Computed values

[PBEsol] orthorhombic SrCuO₂, -1.2% strain applied along the [001] axis: theoretical Eg = 0.00 eV; vs measured: SrCuO2 (Cmcm): optical gap = 1.42 eV (roughly, for light polarised along the Cu–O chains, at 300 K, by optical absorption and photoreflectance, on a single crystal)
[evGW0@PBEsol] Ge4SeTe3 in Cm: theoretical Eg = 0.48 eV
[HSE06] FePd₃Ag in #63: theoretical Eg = 0.00 eV
[SG4] Cu₂HgSiS₂Te₂ in #42: theoretical Eg = 0.00 eV